Simulation summary

Al4Sb3P (P-43m) (+3% uniaxial strain along [111]) was studied in PBE+D3, where its mean atomic volume equals 27.5 Å³ per atom.
Within DFT-PBE, WMnO4 (#65) is found to have a mean atomic volume of 11.3 Å³ per atom. Experiment gives WMnO4 (P2/c) a volume of 11.58 Å³/atom (diffraction).
Within PET-OMAD-S (machine-learned potential), ScAlN2 (#166) is found to have a mean atomic volume of 9.7 Å³ per atom.
Within PET-OMAD-S+D3(BJ) (machine-learned potential), Ga4Se3S (P3m1) (-3% biaxial strain in the (0001) plane) is found to have a mean atomic volume of 21.2 Å³ per atom.